Calculated properties

[PET-OMAD-S (machine-learned potential)] cubic KTaO₃, at 4 GPa: incompressibility = 210 GPa; vs experimental value: KTaO3 (Pm-3m) at ambient pressure: bulk modulus 230 GPa
[PBEsol] MoSb (P6̄m2, #187): incompressibility = 156 GPa
[PBEsol] Au₂S (Pn3̄m, #224): incompressibility = 82 GPa; vs experimental value: bulk modulus 18.6 GPa (cubic cuprite-type, powder, 300 K, diamond-anvil cell synchrotron XRD)
[PET-OMAD-S (machine-learned potential)] beta′-CuZn: incompressibility = 123 GPa; vs experimental value: bulk modulus 116.2 GPa (from measured elastic constants)